Task: estimate the r2SCAN result for the point defect Si_As in KDP-type H6AsNO4 (1 in 4) (remark: doubtful: the cell's symmetry or starting geometry may have kept it from a lower structure).
Answer: substitution energy -2.7 eV

Task: estimate the PBEsol+D3(BJ) result for a (100) film of Mg3Si2 (about 8 Å thick, with In for the outermost Mg).
Answer: work function 3.9 eV

Q: What does HSEsol give for a (110)-oriented monoclinic Y8FeGa2 surface (space group C2/m) (14.3 Å film)?
A: The density of states within about 0.2 eV of the Fermi level is 0.767 states/eV per atom.

Task: estimate the LDA result for a (001)-oriented tetragonal WRh4Pt4 surface (space group I4/mmm) (7.8 Å film).
Answer: work function 5.4 eV

Q: What does optPBE-vdW give for a (110)-oriented tetragonal Ir2AuZn3 surface (space group P4/mmm) (8.7 Å film)?
A: The density of states within about 0.2 eV of the Fermi level is 0.504 states/eV per atom.

Task: estimate the r2SCAN+SOC result for triclinic Hf3Zr4CN6 (space group P1).
Answer: density of states within about 0.4 eV of the Fermi level 0.286 states/eV per atom

Task: estimate the optB86b-vdW result for monoclinic MnSnSe4 (space group C2/m).
Answer: calculated band gap 0.0 eV

Task: estimate the r2SCAN+D3(BJ)-ATM result for tetragonal Ta2Ge (space group I4/mcm).
Answer: density of states within about 0.4 eV of the Fermi level 0.555 states/eV per atom

Q: What does HSE06 give for the (10-11) surface of Pt2Sn3 (space group R-3c) (11.1 Å film)?
A: The work function is 4.4 eV.

Q: What does PBEsol give for a (100)-oriented triclinic HgTl4S2 surface (space group P-1) (7.8 Å film)?
A: The calculated smallest direct gap is 0.488 eV.

Q: What does PBEsol give for the point defect Se_As (next to 3 Al and 1 In) in orthorhombic InAl2As3 (space group Cmc21) (16.7% Se)?
A: The calculated widest gap near the Fermi level is 0.887 eV and the calculated gap between filled and empty levels is 0.000 eV.

Q: What does HSE06 give for monoclinic HfTiZr4N2 (space group C2/m)?
A: The calculated band gap is 0.0 eV.

Task: estimate the EV93 result for monoclinic Y2Pt6Al (space group C2/m).
Answer: density of states within about 0.2 eV of the Fermi level 0.434 states/eV per atom

Q: What does SevenNet-0 (machine-learned potential) give for trigonal In2S (indium(I) sulfide) (space group P31m)?
A: The volume is 28 Å³/atom.

Task: estimate the GFN1-xTB (tight binding) result for monoclinic Ge5Si2C (space group Pm).
Answer: density of states within about 0.4 eV of the Fermi level 0.201 states/eV per atom

As measured, NbNi2Al (Fm-3m) has a band gap of 0 eV (a metal, no gap).
Q: What does HSE06 give for NbNi2Al (space group P63/mmc)?
A: The calculated band gap is 0.0 eV.

Task: estimate the r2SCAN result for the point defect P_Sb in tetragonal Al7As5Sb2 (space group I-4m2) (1 in 4).
Answer: lattice constant a 4.081 Å, lattice constant c 40.35 Å, mean distance from the doped site to its 4 nearest neighbours 2.402 Å and change in volume per atom -2.616 %

Task: estimate the r2SCAN result for monoclinic HfPt7 (space group C2/m).
Answer: lattice constant a 5.614 Å, lattice constant b 5.614 Å and lattice constant c 8.462 Å

Q: What does HISS give for SrCaPd4In2 (space group P-6m2)?
A: The density of states within about 0.4 eV of the Fermi level is 0.386 states/eV per atom.

Q: What does r2SCAN give for a (100)-oriented orthorhombic Au2SnBi surface (space group Pmmn) (6.6 Å film)?
A: The density of states within about 0.2 eV of the Fermi level is 0.505 states/eV per atom.

Task: estimate the HSE06 result for tetragonal PdIn2 (space group I4/mcm).
Answer: bulk modulus 83 GPa

Task: estimate the optB88-vdW result for the point defect Br_S (site 4 of 4) in trigonal TaPt3S4Se4 (space group P3m1) (1 in 12) (remark: doubtful: it includes the strain energy of another functional's geometry).
Answer: substitution energy -0.1 eV

Task: estimate the r2SCAN+SOC result for a (11-20)-oriented hexagonal Hf4InC2As surface (space group P-6m2) (8.3 Å film).
Answer: calculated band gap 0.0 eV

Q: What does HISS+SOC give for tetragonal Ag2Sn (space group I4/mmm)?
A: The density of states within about 0.2 eV of the Fermi level is 0.266 states/eV per atom.

Task: estimate the PBEsol result for a (111)-oriented cubic Cs2BiF6 surface (space group Fm-3m) (16.1 Å film) (remark: doubtful: the average over energy may be far from the value at the Fermi level itself, and can even change the other way).
Answer: density of states within about 0.2 eV of the Fermi level 0.542 states/eV per atom

Task: estimate the HSE06 result for the point defect Cl_F (3-fold site) in β-barium hexafluorozirconate (1 in 24).
Answer: calculated widest gap near the Fermi level 6.915 eV and calculated gap between filled and empty levels 6.915 eV

Task: estimate the r2SCAN result for the point defect Si_Al in hexagonal SrPt3Al2 (space group P6/mmm) (25% Si) (remark: doubtful).
Answer: density of states within about 0.4 eV of the Fermi level 0.296 states/eV per atom

Q: What does HSE06 give for a (10-10)-oriented trigonal Ti2SnO6 surface (space group P-31m) (13.0 Å film)?
A: The mean distance to the nearest neighbour is 1.901 Å, the distance between the film's outermost nuclei is 11.76 Å and the shortest distance between two atoms is 1.816 Å.

Task: estimate the r2SCAN result for the neutral point defect V_Pt in orthorhombic Mn2PtNi5 (space group Pbam) (32-atom cell).
Answer: density of states within about 0.4 eV of the Fermi level 0.693 states/eV per atom, spin polarisation near the Fermi level -39.16 %, net spin moment of the cell 44.59 μB and largest spin moment on one atom 3.795 μB

Q: What does HSE06 give for the point defect N_C in cubic Hf2Ru6C (space group Fm-3m) (1 in 4)?
A: The density of states within about 0.4 eV of the Fermi level is 0.542 states/eV per atom.

Task: estimate the MACE-MPA-0 (machine-learned potential) result for the point defect N_O (site 1 of 3) in orthorhombic Y3O4Cl (space group Cmcm) (1 in 16).
Answer: substitution energy 5.3 eV

Task: estimate the LDA+U result for rhombohedral RbKSrCr2O8 (space group R3m) (remark: doubtful: it includes the strain energy of another functional's geometry).
Answer: energy of mixing from K2SrCr2O8 and Rb2SrCr2O8 in the R-3m structure 3.494 meV/atom